Simulation summary

When zirconium lead oxide (ZrPbO4) (I-4m2, #119) is calculated with AK13 (remark: doubtful), the hole mass (harmonic mean over directions) is 1.433 m_e.
When intermetallic CoInSn4 (P4/mmm, #123) is calculated with DFT (r2SCAN), the volume is 24.6 Å³/atom.
We ran DFT (PBEsol) on lutetium scandium nitride (LuScN2) (P3m1, #156) and found that its formation energy is -1.98 eV/atom.
We ran r2SCAN+rVV10 on Cu2SiS3 (Imm2, #44) (-0.75% biaxial strain in the (010) plane) and found that its energy relative to the unstrained cell is 1.024 meV/atom and its mean in-plane stress, positive in tension is -1.276 GPa.
When Hg4SeTe3 (R-3m, #166) is calculated with SevenNet-0 (machine-learned potential), the volume is 27.9 Å³/atom.
When lead zinc sulfide (Pb3Zn2S5) (R-3m, #166) is calculated with rev-vdW-DF2 (remark: doubtful: the gap is so narrow that the bands may be inverted), the hole mass (harmonic mean over directions) is 0.245 m_e.
We ran PET-OMAD-S (machine-learned potential) on zirconium carbide (Zr5C) (R-3m, #166) and found that its volume is 19.7 Å³/atom.
We ran mBEEF on LaScGa2 (P4/mmm) (+1% uniaxial strain along [001], other dimensions held) and found that its density of states within about 0.2 eV of the Fermi level is 0.583 states/eV per atom, its mean Fermi velocity is 4.020 10⁵ m/s, its energy relative to the unstrained cell is 4.427 meV/atom and its uniaxial stress, positive in tension is 1.505 GPa.
We ran DFT (r2SCAN) on chalcostibite CuSbS2 (at 4 GPa) and found that its calculated smallest direct gap is 1.203 eV. Measurements on CuSbS2 (Pnma) at ambient pressure find a smallest direct gap of 1.6 eV (300 K, optical absorption).
We ran DFT-LDA on Zr3S2Se4 (P-3m1, #164) (remark: without LO-TO splitting) and found that its highest zone-center phonon is 328 cm-1.
When A15 Fe is calculated with HSE12, the lowest optical phonon at the zone centre (negative if imaginary) is -83.47 cm⁻¹.
When arsenopyrite-type RuSbS is calculated with DFT (PBEsol), the lowest optical phonon at the zone centre (negative if imaginary) is 105.2 cm⁻¹, the mean lattice thermal conductivity at 300 K is 24.48 W/(m K) and the mean lattice thermal conductivity at 300 K with a single isotope of each element is 25.26 W/(m K).
We ran SevenNet-l3i5 (machine-learned potential) on calcium manganese fluoride (CaMnF6) (R-3, #148) (-1.5% uniaxial strain along [0001]) (remark: without LO-TO splitting) and found that its highest zone-center phonon is 595 cm-1.
When intermetallic LaCu2Zn2 (I4/mmm, #139) (+2% biaxial strain in the (110) plane) is calculated with DFT (r2SCAN), the strain normal to the (110) plane is -3.437 %.
We ran DFT (PBEsol) on intermetallic Pd2In2Sn (P-3m1, #164) and found that its density of states within about 0.2 eV of the Fermi level is 0.255 states/eV per atom, its shear modulus (Hill average) is 38.09 GPa, its Young's modulus (Hill average) is 102.0 GPa, its elastic constant C11 is 148.5 GPa, its elastic constant C12 is 84.80 GPa and its elastic constant C13 is 74.60 GPa.
When GaBP2 (P-4m2, #115) (-0.5% uniaxial strain along [001]) is calculated with DFT (r2SCAN), the energy relative to the unstrained cell is 0.259 meV/atom and the uniaxial stress, positive in tension is -1.005 GPa.
We ran hybrid DFT (HSE06) on In4AlP2As3 (R3m, #160) (remark: doubtful: it includes the strain energy of another functional's geometry) and found that its formation energy is -0.39 eV/atom.
We ran DFT (PBEsol) on Sr5EuMg2Ag4 (I4/mmm) and found that its formation energy is -0.17 eV/atom.
When Pt3Pd3Ag3InGa2 (Cmm2, #35) is calculated with PET-MAD-S 1.6 (machine-learned potential), the shear modulus (Hill average) is 45.21 GPa, the Young's modulus (Hill average) is 122.0 GPa, the highest zone-centre vibration of the computed cell is 207.0 cm⁻¹, the energy of mixing from PtPdAgGa and PtPdAgIn in the P4mm structure is 19.32 meV/atom, the Poisson's ratio (Hill average) is 0.348 and the longitudinal speed of sound in a polycrystal is 3.880 km/s.
When VMo2Mn (F-43m) is calculated with MACE-MPA-0 (machine-learned potential), the volume is 14.0 Å³/atom.
When intermetallic GaAlBi2 (I-42d, #122) is calculated with DFT (r2SCAN) (remark: without LO-TO splitting), the highest zone-center phonon is 288 cm-1.
When CuNbO3 (C2/m) (+3% biaxial strain in the (100) plane, other dimensions held) is calculated with DFT (r2SCAN) (remark: doubtful), the mean electronic relative permittivity is 5.586 and the long-wavelength refractive index (mean over directions) is 2.364.
We ran hybrid DFT (HSE06) on Ti2CN (P3m1, #156) and found that its formation energy is -1.47 eV/atom.
We ran PET-OMat-S (machine-learned potential) on InGa5P3As3 (P3m1, #156) and found that its volume is 23.2 Å³/atom.
When Cd2Ge2PSbAs2 (C2, #5) is calculated with SevenNet-l3i5 (machine-learned potential), the volume is 27.0 Å³/atom.
We ran DFT (PBEsol) on lithium thallium iodide (Li2TlI3) (P-4m2, #115) and found that its formation energy is -1.14 eV/atom.
We ran hybrid DFT (HSE06) on Sr3Ca3CoCu2Al3 (Cm, #8) and found that its density of states within about 0.4 eV of the Fermi level is 0.698 states/eV per atom and its energy of mixing from SrCaCuAl and SrCaCoAl in the R3m structure is 1.136 meV/atom.
When hafnium titanium tin carbide (Hf2TiSnC4) (P3m1, #156) is calculated with vdW-DF-cx, the volume is 15.1 Å³/atom.
We ran DFT (PBEsol) on lutetium tantalum oxide (Lu3TaO7) (C2221, #20) and found that its lowest optical phonon at the zone centre (negative if imaginary) is 63.95 cm⁻¹, its mean electronic relative permittivity is 4.691 and its long-wavelength refractive index (mean over directions) is 2.166.
When Sc4SbTe4 (C2/m, #12) is calculated with OFR2 (remark: doubtful: it includes the strain energy of another functional's geometry), the formation energy is -1.28 eV/atom.
We ran DFT (PBEsol) on GaSb4P2As3 (I-4m2, #119) and found that its density of states within about 0.2 eV of the Fermi level is 0.340 states/eV per atom.
We ran BLYP on vanadium iron cobalt silicide (VFeCoSi) (F-43m, #216) and found that its magnetic moment is 0.48 μB/atom. As measured, VFeCoSi (alloy, Fm-3m) has a saturation moment per atom of 0.525 μB (film, 10 K, saturation magnetisation).